Simulation summary

monoclinic thallium chromium uranium sulfide Tl3CrU2S6 (space group #12) | r2SCAN+rVV10 | cell volume per atom 25.0 A^3/atom
triclinic C12H10BiI3N2 (space group #2) | r2SCAN+rVV10 | stiffness coefficient c24 2.2 GPa | stiffness coefficient c25 -0.3 GPa | stiffness coefficient c26 25.9 GPa | stiffness coefficient c34 -0.6 GPa | stiffness coefficient c35 0.8 GPa | stiffness coefficient c36 -1.4 GPa
orthorhombic Sc3Cu intermetallic (space group #71) | r2SCAN meta-GGA | imaginary dielectric function ε2 (interband only) at 3 eV 9.0 | imaginary dielectric function ε2 (interband only) at 5 eV 5.2
rhombohedral Ti2Pt3Cu3 intermetallic (space group #155) | r2SCAN meta-GGA | DOS at EF 0.37 per eV per atom
orthorhombic La4AuO4I3 (space group #38) | r2SCAN+rVV10 | electron effective mass me* along the a direction 0.53 mₑ | electron mass parallel to the b-axis 1.3 mₑ | me*[001] 1.3 mₑ
CaMnO2Br (space group C2/m) | HSE06 hybrid DFT | theoretical smallest direct band-gap energy Eg,dir 2.97 eV
tetragonal MnNi8 intermetallic (space group #139) | r2SCAN meta-GGA | electric field gradient (EFG) Vzz at manganese nuclei -0.07 ×10²¹ V/m² | η of the EFG at Mn 0.00 | Mn quadrupolar coupling magnitude 0.541 MHz | Mn NQR frequency ν_NQR (highest line) 0.162 MHz
Pd2Pt5Ga (space group Pbam) | r2SCAN meta-GGA | reflectivity for light of wavelength 450 nm 64 % | reflectivity for light of wavelength 550 nm 68 % | reflectivity for light of wavelength 633 nm 71 % | reflectivity for light of wavelength 650 nm 72 %
triclinic sodium molybdenum oxide Na4MoO5 (space group #2) | r2SCAN meta-GGA | cell volume per atom 12.4 A^3/atom [lab value: volume 12.72 Å³/atom (diffraction)]
AgAu2PS4 (space group I222) | r2SCAN+rVV10 | theoretical volume deformation potential of the minimum direct band gap 4.43 eV | modulus of hydrostatic compression 27.0 GPa
tetragonal Cs2SnIBrCl2 (space group #107) | r2SCAN+rVV10 | ΔEf -1.66 eV atom⁻¹
Sc4CoRh2Au (space group R-3m) | r2SCAN meta-GGA | Sc 3d orbital occupancy per atom 1.8 | EF-referenced center of mass of the occupied Sc 3d partial DOS -2.24 eV | Co 3d orbital occupancy per atom 7.8 | EF-referenced center of mass of the occupied Co 3d partial DOS -2.02 eV | Rh 4d orbital occupancy per atom 8.4 | EF-referenced center of mass of the occupied Rh 4d partial DOS -2.70 eV